First-principles data

Q: What does HSE06@PBE give for the (100) surface of matlockite (ClFPb) (4.0 Å film)?
A: The computed smallest direct gap is 4.960 eV.
Experiment gives bulk ClFPb (P4/nmm) a band gap of 5.2 eV (single crystal, reflection spectroscopy).

Q: What does HSE06 give for the (001) ClK surface (6.2 Å film)?
A: The computed smallest direct gap is 6.151 eV.
As measured, bulk ClK (Fm-3m) has a band gap of 8.7 eV.